## Ga$_2$SeTe (C2/m), two-dimensional crystal, layer count 1
HSE06+D3(BJ) results
calculated E$_g$: 2.3 eV
expt.: GaTe0.5Se0.5 (alloy, monoclinic, C2/m): band gap 1.8 eV (nanostructure, photoluminescence)

## Al$_{10}$AuCuNi$_4$ (C2)
PET-OMat-S (machine-learned potential) results
volume: 14 Å3/atom

## Nb3Mo2Ru, (010) film, about 14 Å thick ({110} on the underlying cubic axes), with Pt for the outermost Ru
PBEsol results
workfunction: 4.5 eV

## Ir3Rh2 (I4/mmm)
r2SCAN results
cell length a: 2.703 angstrom
lattice parameter c: 19.18 angstrom

## S$_6$Sn$_3$Te$_2$Ti (P3m1), neutral V$_\text{S}$ (site 5 of 6), 36-atom supercell
r2SCAN+D3(BJ) results
mean outward relaxation of the nearest neighbours around the defect: 0.069 angstrom
largest displacement of a host atom: 0.627 angstrom

## Ti5NbIr6 (Immm), neutral N interstitial, 24-atom cell
HSE06 results
remark: doubtful: the average over energy may be far from the value at the Fermi level itself, and can even change the other way
density of states N(E) averaged over approximately E$_F$ ± 0.4 eV: 0.310 states/eV per atom

## BeNaP (P6$_3$/mmc), (11$\bar{2}$0) surface, 7.3 Å thick film
HSE06 results
calculated smallest direct gap: 2.477 eV

## B$_3$CoW$_3$ (Cmcm), neutral V$_\text{Co}$, 42-atom supercell
HSE06 results
density of states N(E) averaged over approximately E$_F$ ± 0.4 eV: 0.267 states/eV per atom

## Ni$_3$Pt$_4$Sn (I4/mmm), (100) surface, 5.8 Å thick film
r2SCAN results
remark: doubtful
total magnetic moment per atom: 0.4 Bohr magnetons per atom

## F$_4$LiY (I4$_1$/a), (001) surface, 5.3 Å thick film
vdW-DF-cx results
IP: 8.7 eV

## CuPt$_5$ (P4/mmm)
vdW-DF2 results
density of states N(E) averaged over approximately E$_F$ ± 0.4 eV: 1.324 states/eV per atom

## L12 FePt$_3$ (Pm$\bar{3}$m)
PBEsol+DMFT results
remark: not the ground state
largest local d moment surviving at long times in the paramagnet: 2.935 μ_B
largest instantaneous d-shell moment m$_{inst}$: 3.072 μ_B

## NTi$_4$ (Pm$\bar{3}$m), F$_\text{N}$, with 12.5% fluorine
PBEsol+DMFT results
largest local d moment surviving at long times in the paramagnet: 0.326 μ_B
largest instantaneous d-shell moment m$_{inst}$: 1.711 μ_B

## Mg2SSe (Pmmn), (010) surface, 5.3 Å film
LDA results
electron affinity: 3.1 eV

## Al$_6$P$_5$Sb (P3m1), Zn$_\text{Al}$ (site 5 of 6), with 5.56% zinc
PBEsol results
density of states N(E) averaged over approximately E$_F$ ± 0.4 eV: 0.116 states/eV per atom

## CaGa$_4$O$_7$ (C2/c), Ru$_\text{Ga}$ (site 2 of 2), 1/16 substitution
BEEF-vdW results
remark: doubtful: differences from other cells or methods may come from unequal k-meshes, smearings or other settings
highest spin magnetic moment among all atomic sites: 0.732 μ_B

## AlCu$_2$GaTe$_4$ (I$\bar{4}$2m)
HSE06 results
calculated largest gap near E$_F$: 1.070 eV
calculated gap between the highest occupied and lowest unoccupied levels: 1.070 eV
expt.: AlCu2GaTe4 (alloy, I-42d): band gap 1.42 eV (nanostructure)

## Cs$_2$F$_6$TlV, (110) slab, slab thickness of about 13 Å
r2SCAN results
electron affinity: 3.1 eV

## Hf3Ru2Pd, (101) film, about 12 Å thick ({310} on the underlying cubic axes), with Co for the outermost Ru
r2SCAN results
density of states N(E) averaged over approximately E$_F$ ± 0.2 eV: 0.603 states/eV per atom
spin polarization ratio near the Fermi energy: 17.94 %
highest spin magnetic moment among all atomic sites: 1.387 μ_B

## CrRh$_2$Sn (I4/mmm), neutral V$_\text{Cr}$, pure-element reservoirs, 32-atom supercell
r2SCAN results
E$_f$: 1.4 eV

## Sb$_2$Se$_2$Te (R$\bar{3}$m), Pd$_\text{Sb}$, 1/14 substitution
r2SCAN+rVV10 results
remark: doubtful: the moment doesn't fit the electron count, so bands are partly filled on this k-mesh
cell spin magnetic moment: 1.25 μ_B
highest spin magnetic moment among all atomic sites: 0.441 μ_B

## Ru3PtGeSi3 (#99), (110) surface, film thickness 10.6 Å
r2SCAN results
avg. NN distance r$_{NN}$: 2.457 angstrom
slab thickness between the outermost nuclei: 9.252 angstrom
separation of the closest pair of atoms: 2.331 angstrom

## OTeU (P4/nmm), neutral V$_\text{U}$, 24-atom supercell
PBEsol results
mean outward relaxation of the nearest neighbours around the defect: 0.221 angstrom
largest displacement of a host atom: 0.221 angstrom

## In$_4$IrLa (Pmma), (001) surface, 14.9 Å thick film
HSE06 results
workfunction: 3.4 eV

## CaNNiP (P4/nmm)
PET-OMat-S (machine-learned potential) results
Hill shear modulus: 68.11 GPa
Young's modulus (Voigt–Reuss–Hill average): 172.5 GPa
C11: 210.7 GPa
C12: 82.80 GPa
C13: 64.09 GPa
C33: 267.1 GPa

## AlB2-type TiB2 (P6/mmm)
HSE12s results
density of states N(E) averaged over approximately E$_F$ ± 0.2 eV: 0.117 states/eV per atom

## V4W5 (C2/m), (010) surface, 4.3 Å film
r2SCAN results
calculated E$_g$: 0.0 eV

## orthorhombic AgInSe$_2$
HSE06 results
cell length a: 7.391 angstrom
unit cell dimension b: 8.686 angstrom
lattice parameter c: 7.054 angstrom
D$_{calc}$: 5.583 g/cm^3
avg. NN distance r$_{NN}$: 2.614 angstrom
average distance between Se and its 4 nearest neighbours: 2.640 angstrom
expt.: AgInSe2 (chalcopyrite, I-42d): density 5.81 g/cm³ (X-ray)

## FeSi$_2$, (110) slab, slab thickness of about 8 Å
WC results
density of states N(E) averaged over approximately E$_F$ ± 0.2 eV: 0.706 states/eV per atom

## Al$_3$Nb$_2$Rh (P6$_3$/mmc)
SCAN results
remark: doubtful: the average over energy may be far from the value at the Fermi level itself, and can even change the other way
density of states N(E) averaged over approximately E$_F$ ± 0.4 eV: 0.519 states/eV per atom

## GaRhRuZr (F$\bar{4}$3m), (110) surface, 11.0 Å thick film
r2SCAN results
density of states N(E) averaged over approximately E$_F$ ± 0.2 eV: 0.462 states/eV per atom

## Sc5GaN6 (C2/m)
HSE06 results
calculated E$_g$: 1.5 eV